First-principles data

Compound & Space group & Theory & Cell volume per atom [Å3/atom] & observed \\
\hline
AgIr4Sc5 & No. 123 & r2SCAN meta-GGA & 17.2 & - \\
FeMgSc4 & No. 216 & r2SCAN meta-GGA & 22.0 & - \\
Cu2NiSi & P4/mmm & r2SCAN meta-GGA & 11.2 & - \\
Zn4Ni5Ti & No. 123 & r2SCAN meta-GGA & 11.9 & - \\
Np3LiCs3Se8 & No. 166 & r²SCAN+rVV10 & 33.7 & - \\
Ca2CdBiSb & Cmc21 & r²SCAN+rVV10 & 29.9 & - \\
Tb2SmNa3S6 & No. 12 & r2SCAN meta-GGA & 23.1 & - \\
NiSeS & No. 156 & r²SCAN+rVV10 & 16.7 & - \\
TiThSi3 & No. 194 & r2SCAN meta-GGA & 18.6 & - \\
MnCu5F12 & No. 12 & r²SCAN+U & 11.6 & - \\
LaY2Si6 & P6/mmm & r2SCAN meta-GGA & 20.0 & - \\
Ti5H6 & Immm & r2SCAN meta-GGA & 9.2 & - \\
BaSr2P2O8 & No. 166 & r2SCAN meta-GGA & 13.3 & - \\
Cu2EuBaS2F2 & No. 99 & r2SCAN meta-GGA & 17.6 & - \\
Pd2YSr & No. 123 & r2SCAN meta-GGA & 23.5 & - \\
LaCo2PaO6 & R-3 & r²SCAN+U & 14.9 & - \\
ZnSrF4 & No. 140 & r2SCAN meta-GGA & 14.2 & ZnSrF4 (I41/a): volume = 14.42 Å³/atom (diffraction) \\
BiSn2In2 & No. 164 & r²SCAN+rVV10 & 27.4 & - \\
LiAcCu2As2 & P-3m1 & r2SCAN meta-GGA & 18.6 & - \\
Mn3CoLa4O12 & No. 2 & r²SCAN+U & 12.0 & - \\
Ca2IrZn3 & R-3m & r2SCAN meta-GGA & 18.4 & - \\
Cu5Sc6Si & No. 65 & r2SCAN meta-GGA & 17.1 & - \\
Zn3Rh & No. 194 & r2SCAN meta-GGA & 13.4 & - \\
TaPt3 & Pmmn & r2SCAN meta-GGA & 15.6 & volume = 15.39 Å³/atom (diffraction) \\